First-principles data

When MgHg4Te5 in R3m is calculated with PBEsol, the E_f is -0.3 eV/atom.

When Lu₂TiO₅ in Cmcm is calculated with PBEsol, the E_f is -3.4 eV/atom.

We ran LDA on Al₅B₂P₂Sb₅ in R3m (remark: doubtful: it includes the strain energy of another functional's geometry) and found that its E_f is 0.1 eV/atom.

When FePt5 in Cmmm is calculated with HSE06, the E_f is -0.4 eV/atom.

We ran LDA on TiTaW₂ in F4̄3m and found that its E_f is -0.1 eV/atom.

When IrCu in Pm3̄m is calculated with vdW-DF2, the E_f is 0.3 eV/atom.

When Lu2BiSbO8 in C2 is calculated with BEEF-vdW, the E_f is -2.2 eV/atom.

When Hg₂CdSTe₂ in Cm is calculated with PET-MAD-S 1.6 (machine-learned potential), the E_f is -0.3 eV/atom.

We ran PBEsol on CdZnS2 in P3m1 and found that its E_f is -0.7 eV/atom.

When CrVO4-type InPO₄ is calculated with SCAN (remark: doubtful: it includes the strain energy of another functional's geometry), the E_f is -2.3 eV/atom.

We ran MACE-MPA-0 (machine-learned potential) on CaTi₂O₅ in C2 and found that its E_f is -3.2 eV/atom.

When Ta₂WB₄ in Immm is calculated with r2SCAN+SOC, the E_f is -0.6 eV/atom.

We ran r2SCAN+SOC on Nb₂Si in P6̄2m and found that its E_f is -0.5 eV/atom.

When VCr₂ in I4/mmm is calculated with PBEsol, the E_f is -0.1 eV/atom.

When AlCoF₆ in R3̄ is calculated with PBEsol, the E_f is -2.6 eV/atom.

When K₂BaMoWO₈ in R3m is calculated with r2SCAN, the E_f is -2.6 eV/atom.

When Al3PAs2 in P3m1 is calculated with AM05, the E_f is -0.4 eV/atom.

When ZrPtGa in P6₃/mmc is calculated with PBEsol, the E_f is -1.0 eV/atom.

We ran HSE06 on LiAgSO₄ in I4̄ and found that its E_f is -1.5 eV/atom.

When Zr₂WNi in P4/mmm is calculated with MS0, the E_f is -0.1 eV/atom.

When MgSnS₂ in P6₃mc is calculated with r2SCAN+rVV10, the E_f is -1.0 eV/atom.

We ran PBEsol on NaAlSnPbO₆ in R3 and found that its E_f is -1.8 eV/atom.

We ran r2SCAN+rVV10 on Ca₃In₂Sn in Cmmm and found that its E_f is -0.6 eV/atom.

We ran r2SCAN+D3(BJ)-ATM on LiLu₂NbO₆ in R3 (remark: doubtful: it includes the strain energy of another functional's geometry) and found that its E_f is -3.3 eV/atom.

We ran SOGGA on PbCr₂O₆ in P3̄1m and found that its E_f is -1.6 eV/atom.

When TaVCN in Imm2 is calculated with MACE-MPA-0 (machine-learned potential), the E_f is -0.6 eV/atom.

When Ga3PO7 in R3m is calculated with LDA, the E_f is -2.3 eV/atom.

When Cd₃SnTe₄ in R3̄m is calculated with MACE-MPA-0 (machine-learned potential), the E_f is -0.3 eV/atom.

We ran PBEsol on Ca₂Cu₂BiAs in P6̄m2 and found that its E_f is -0.6 eV/atom.

In experiments on Li2S (Fm-3m), the formation enthalpy is -441.4 kJ/mol (298 K). When anticotunnite Li₂S is calculated with LDA (remark: doubtful: it includes the strain energy of another functional's geometry), the E_f is -1.4 eV/atom.

When Hg₃NI₃ in Pm is calculated with AM05, the E_f is -0.1 eV/atom.

We ran LDA on PtAlSi in F4̄3m and found that its E_f is -0.8 eV/atom.